Simulation summary

HfNb2N3 [I4/mmm, #139] (+2% uniaxial strain along [001]) was studied in PBEsol, where its average DOS within approximately ±0.2 eV of the Fermi level equals 0.362 states/eV per atom, its E_strain equals 6.575 meV per atom and its σ (uniaxial, tension positive) equals 9.534 GPa. Within r2SCAN, CuBiF4 [R-3m, #166] is found to have a V/N of 14.0 Å3/atom. Within GW (G0W0 from PBE), GaN [P6_3/mmc, #194] is found to have a calculated lowest direct band-gap energy E_dir of 2.608 eV. In the lab, GaN (2H, P63mc) shows a band gap of 3.39 eV (300 K). LaLuAl2O6 [I-42m] (+1% uniaxial strain along [110]) was studied in PBEsol (remark: doubtful), where its mh* (harmonic average over directions) equals 1.070 m0. Sb2O3 [P-3m1] was studied in r2SCAN+D4 (remark: doubtful), where its ⟨ε∞⟩ equals 9.964 and its mean long-wavelength refractive index equals 3.157. Experiment gives Sb2O3 (valentinite) a refractive index of 2.35 (at 589 nm, anisotropic crystal). CeNi2B2C [I4/mmm, #139] was studied in PET-OMat-S (machine-learned potential), where its E_f equals -0.50 eV atom⁻¹. rutile-type NiF2 was studied in PBEsol, where its transverse wave speed cT in a polycrystalline solid equals 2.854 km s⁻¹ and its Debye temperature ΘD from the average sound velocity equals 431.2 K. Experiment gives NiF2 (P42/mnm) a transverse speed of sound of 3.088 km/s (rutile, 300 K, isotropic Hill average from single-crystal elastic constants, ultrasonic pulse) and a Debye temperature of 461.9 K (rutile, 300 K, from elastic constants, from Hill average sound velocities at room temperature, ultrasonic pulse). NbN [Fm-3m, #225] was studied in MACE-MPA-0 (machine-learned potential), where its polycrystalline shear modulus in the Voigt-Reuss-Hill approximation equals 63.73 GPa, its E_Hill equals 179.8 GPa, its elastic stiffness coefficient c11 equals 635.3 GPa, its elastic stiffness coefficient c12 equals 184.8 GPa, its elastic stiffness coefficient c44 equals 17.09 GPa and its Poisson's ratio from the Hill-averaged bulk and shear moduli equals 0.410. Experimentally, it has a shear modulus of 165 GPa (Voigt average of elastic constants measured by neutron scattering), a Young's modulus of 360 GPa (cubic, 298 K), a C11 of 608 GPa (295 K, neutron scattering), a C12 of 134 GPa (295 K, neutron scattering), a C44 of 117 GPa (295 K, neutron scattering) and a Poisson's ratio of 0.26 (sound velocity). Within r2SCAN, cubic CoZrF6 [Fm-3m] (+2% biaxial strain in the (110) plane) (remark: doubtful: the cells may differ in a second way, such as a distortion that only some of them made, so their differences needn't come from the stated change) is found to have a shortest Zr–X distance (X in the first shell) of 2.007 angstrom. WMoS3Se [P3m1, #156] (-1.5% uniaxial strain along [0001]) was studied in PBE+D3(BJ) (remark: doubtful), where its ⟨ε∞⟩ equals 13.09 and its mean long-wavelength refractive index equals 3.618. Within PET-OMAD-S (machine-learned potential), VCoSi [Pnma] (-3% biaxial strain in the (001) plane) is found to have an E_strain of 25.91 meV per atom and an average in-plane stress (tensile positive) of -12.33 GPa. GaTaAs2I2 [Pm, #6] (at 1 GPa) was studied in PBE+D3(BJ), where its a-axis length equals 5.997 angstrom, its unit-cell parameter b equals 3.719 angstrom, its lattice constant c equals 6.711 angstrom, its density ρ equals 7.267 g/cm^3 and its average distance from each atom to its closest neighbor equals 2.656 angstrom. Within r2SCAN+D3(BJ), ordered MoS1.5Te0.5 [P3m1, #156] (-4.5% biaxial strain in the (0001) plane, other dimensions held) is found to have a mh* (harmonic average over directions) of 0.842 m0, an E_strain of 70.52 meV per atom and an average in-plane stress (tensile positive) of -14.04 GPa. Within PBE+U, Sr4MnOsO8 [Cmmm, #65] is found to have a net magnetization of 0.07 μB per atom. ZnSnO3 [R3m, #160] (+2.4% biaxial strain in the (0001) plane, other dimensions held) was studied in PET-MAD-S 1.6+D3(BJ) (machine-learned potential) (remark: without LO-TO splitting), where its highest phonon wavenumber at q = 0 (without LO–TO splitting) equals 565 cm^-1. Within PBE, rhombohedral KNbO3 [R3m, #160] is found to have a polycrystalline shear modulus in the Voigt-Reuss-Hill approximation of 31.73 GPa, an E_Hill of 86.09 GPa, a Poisson's ratio from the Hill-averaged bulk and shear moduli of 0.357, a longitudinal acoustic velocity (polycrystalline average) of 5.650 km s⁻¹, a transverse wave speed cT in a polycrystalline solid of 2.668 km s⁻¹ and a Debye temperature ΘD from the average sound velocity of 376.2 K. Within PBE, Hg2Zn2S3Te [P3m1, #156] (+6.75% shear strain between [1-100] and [0001]) is found to have a calculated band-gap energy of 0.00 eV. Within HSE06@PBE, InGa5N6 [R3, #146] is found to have a calculated lowest direct band-gap energy E_dir of 2.335 eV. ordered GaP0.8As0.2 [I-4m2, #119] was studied in PET-OMAD-S (machine-learned potential) (remark: without LO-TO splitting), where its highest phonon wavenumber at q = 0 (without LO–TO splitting) equals 369 cm^-1. GaAs (+1% uniaxial strain along [111]) was studied in HSE06@PBE, where its calculated lowest direct band-gap energy E_dir equals 1.171 eV. Measurements on unstrained GaAs (sphalerite, F-43m) find a band gap of 1.42 eV (298 K). Within PBE, a sheet of PtSe2 (+2% biaxial strain in its plane) is found to have a calculated band-gap energy of 1.23 eV. Within non-SCC DFTB (tight binding), SiO2 [Ima2, #46] (-0.75% uniaxial strain along [100]) is found to have an E_strain of 0.107 meV per atom and a σ (uniaxial, tension positive) of -0.254 GPa. 3C-SiC [F-43m, #216] (at 7.5 GPa) was studied in LAK, where its calculated lowest direct band-gap energy E_dir equals 5.558 eV. Experimentally, SiC (cubic, F-43m) at ambient pressure has a smallest direct gap of 6.0 eV (300 K). ZrPtS4 [P2/m, #10] (-1.6% biaxial strain in the (100) plane) was studied in PBE+D3(BJ), where its E_strain equals 4.755 meV per atom and its average in-plane stress (tensile positive) equals -2.399 GPa.